DFT results

* CoPt₃Si₈ in #166: PET-OMat-S (machine-learned potential) atomic volume 15 A^3/atom
* HfSiO4 in Cmmm, +1.2% biaxial strain in the (100) plane: HSE06@PBE calculated VBM–CBM gap 3.8 eV; vs experimental value: unstrained HfSiO4 (amorphous): band gap = 6.0 eV
* PbCdTe2 in P3m1, at 1.5 GPa: mBJ calculated VBM–CBM gap 1.1 eV
* SnGeSi₂O₈ in #35, (001)-plane biaxial strain: -2%: DFT-r2SCAN length of lattice vector a 6.001 Å, cell parameter along the b axis 6.141 Å, cell length c 5.827 Å, calculated density 5.808 g/cm3, average nearest-neighbor distance 1.807 Å, shortest O nearest-neighbour distance 1.768 Å
* AlBN2 in R3: DFT (LDA) m_h* (harmonic average over directions) 1.397 mₑ
* silicon diselenide in #122: MACE-MPA-0+D3(BJ) (machine-learned potential) (remark: without LO-TO splitting) maximum zone-center phonon frequency (no LO-TO splitting) 391 cm^-1; vs experimental value: SiSe2 (bulk chain structure of edge-sharing tetrahedra, Ibam): highest zone-centre phonon = 515 cm⁻¹ (Raman)
* In₃AlAs₃Bi in #38: DFT-PBEsol calculated density 5.768 g/cm3, average nearest-neighbor distance 2.620 Å, length of lattice vector a 4.328 Å, cell parameter along the b axis 8.692 Å, cell length c 12.32 Å, average distance from the Al site to its 4 nearest neighbors 2.567 Å
* Cs₂CuBiCl₆ in #225, at the lattice parameters of Cs₂CuInCl₆: PBE+U calculated VBM–CBM gap 1.5 eV